Computed values

Q: What does HSE06 hybrid DFT give for AgAsCl6K (C2)?
A: The volume per atom is 30.6 Å³/atom.

Task: estimate the DFT-LDA result for AgBMgO3 (P-1).
Answer: E_f -2.22 eV per atom

Q: What does HSE12s give for NiPt3Ta6 (Amm2) (+1.5% biaxial strain parallel to (100))?
A: The volume per atom is 16.8 Å³/atom.

Q: What does GAM give for CdAlPSe (R3m)?
A: The K0 is 57 GPa.

Task: estimate the PET-OMAD-S (machine-learned potential) result for K2PbSSe (P2_1/m).
Answer: shear modulus (VRH average) 9.10 GPa, E_VRH 22.77 GPa, Hill-averaged Poisson ratio 0.252, polycrystalline longitudinal sound velocity 2.723 km/s, S-wave velocity of the polycrystalline material 1.568 km/s and elastic Debye temperature θD 157.6 K

Task: estimate the vdW-DF3-opt2 result for TlHF2 (R-3m) (-0.5% uniaxial strain along [0001]).
Answer: strain energy 0.008 meV per atom and uniaxial stress (tension positive) -0.061 GPa

Q: What does SevenNet-0 (machine-learned potential) give for LaO4V (I4_1/a) (at 1.5 GPa)?
A: The volume per atom is 13.6 Å³/atom.
Experimentally, LaO4V (P21/c) at ambient pressure has a volume of 13.91 Å³/atom (diffraction).

Q: What does HSE06 hybrid DFT give for Ca3Cu2Mg (P4/mmm)?
A: The computed band gap is 0.00 eV.